Calculated properties

Rb2Ni2TeO6 (#12) was studied in r2SCAN+U, where its volume equals 14.5 Å³/atom. Within DFT (r2SCAN), Ni5SnS (#123) is found to have a volume of 12.2 Å³/atom. Tm2Pd2In (#127) was studied in DFT (r2SCAN), where its volume equals 21.0 Å³/atom. Ti6Al2N (I4/mmm) was studied in DFT (r2SCAN), where its volume equals 15.1 Å³/atom. Within r2SCAN+U, green phase BaDy2CuO5 is found to have a volume of 13.6 Å³/atom. Measurements on it find a volume of 13.73 Å³/atom (diffraction). Ce2CuScS5 (#36) was studied in DFT (r2SCAN), where its volume equals 20.7 Å³/atom. Within r2SCAN+U, Ca2TaMoO6 (#11) is found to have a volume of 12.3 Å³/atom. Ba2SrPt (Pnna) was studied in DFT (r2SCAN), where its volume equals 48.5 Å³/atom. Within r2SCAN+rVV10, Rb3K4O2I3 (#71) is found to have a volume of 34.0 Å³/atom. Cs2HgIBr3 (#11) was studied in r2SCAN+rVV10, where its volume equals 40.8 Å³/atom. Within DFT (r2SCAN), LiAg2CuCl6 (P1) is found to have a volume of 21.9 Å³/atom. Within DFT (r2SCAN), SrMg2Cu2 (#139) is found to have a volume of 22.1 Å³/atom. Sr2MnO3S (#129) was studied in DFT (r2SCAN), where its volume equals 15.0 Å³/atom. Within r2SCAN+rVV10, Cs2OsO3 (#194) is found to have a volume of 27.2 Å³/atom. Sc2GaAlC (P4/mmm) was studied in DFT (r2SCAN), where its volume equals 16.0 Å³/atom. LaSc5Ir4 (P4/mmm) was studied in DFT (r2SCAN), where its volume equals 19.3 Å³/atom. Within DFT (r2SCAN), Cs7Nb(SO4)6 (R-3) is found to have a volume of 19.8 Å³/atom. Ti3Ge (#63) was studied in DFT (r2SCAN), where its volume equals 16.0 Å³/atom. cesium hexachloroplumbate(IV) (#225) was studied in r2SCAN+rVV10, where its volume equals 30.9 Å³/atom. When Cs2PbCl6 (Fm-3m) is measured, the volume is 31.39 Å³/atom (diffraction). germanium monoselenide (#44) was studied in r2SCAN+rVV10, where its volume equals 25.4 Å³/atom. When GeSe (Pnma) is measured, the volume is 22.91 Å³/atom (diffraction). Within DFT (r2SCAN), MgZrCoRh (#99) is found to have a volume of 15.8 Å³/atom. Within r2SCAN+rVV10, CaYb(CN2)I2 (Cm) is found to have a volume of 25.1 Å³/atom. Nd2CoPtO6 (#14) was studied in r2SCAN+U, where its volume equals 12.3 Å³/atom. Within DFT (r2SCAN), Fe3Ni13 (#38) is found to have a volume of 10.8 Å³/atom.